Computed values

DFT-LDA run on Al₂GeSe in I-42d, (110) surface, thickness t = 10.1 Å finished: ionization potential = 5.18 eV
HSEsol run on UCdO4 in Cmmm, (010) surface, 10.6 Å film finished: ionization potential = 7.79 eV
r2SCAN+rVV10 run on Zn₂SnCdTe₄ in I-4, (100) surface, thickness t = 16.3 Å finished: ionization potential = 5.29 eV
DFT-LDA run on BiY₂SbO₈ in Cmmm, (010) surface, thickness t = 10.8 Å finished: ionization potential = 6.93 eV
r2SCAN meta-GGA run on PtSSe in Cm, sheet, 2 layers (remark: doubtful) finished: ionization potential = 5.40 eV
HSE06+D3(BJ) run on HfTeSe4 in P2/m, sheet, 1 layer finished: ionization potential = 5.91 eV
rVV10 run on thallium monofluoride, (010)-cut slab, about 9 Å thick, with indium in place of the outermost thallium finished: ionization potential = 5.67 eV
r2SCAN meta-GGA run on cadmium germanium nitride in I-42d, (110) surface, thickness t = 6.9 Å finished: ionization potential = 5.66 eV
r2SCAN meta-GGA run on CuCaO₂ in Cmcm, (001) surface, thickness t = 3.8 Å finished: ionization potential = 4.61 eV
GGA-PBEsol run on ordered GaP₀.₄Sb₀.₆ in Imm2, (100) surface, thickness t = 6.2 Å finished: ionization potential = 4.93 eV
HSEsol run on Al₄InPSb₄ in I-4, (100) surface, thickness t = 19.2 Å finished: ionization potential = 5.34 eV
DFT-LDA run on HgNO3I in Pnma, sheet, 1 layer finished: ionization potential = 6.55 eV
HSE06 hybrid DFT run on avogadrite (potassium borofluoride), (100) surface, thickness t = 8.6 Å finished: ionization potential = 10.04 eV
r2SCAN+D3(BJ) run on sodium hexachlorozirconate(IV) in R-3, 2D sheet, 2 monolayers finished: ionization potential = 8.50 eV
SCAN run on ordered GeS₀.₅Se₀.₅ in Pmc2₁, 2D sheet, 2 monolayers (remark: doubtful) finished: ionization potential = 4.92 eV [expt.: GeS0.5Se0.5 (alloy, Pnma): ionisation energy = 5.6 eV (XPS)]
DFT-LDA run on ordered Si₀.₅Ge₀.₅ in C2/m, (001) surface, 6.7 Å film with H-terminated surfaces (remark: doubtful: the cell's symmetry or starting geometry may have kept it from a lower structure) finished: ionization potential = 5.13 eV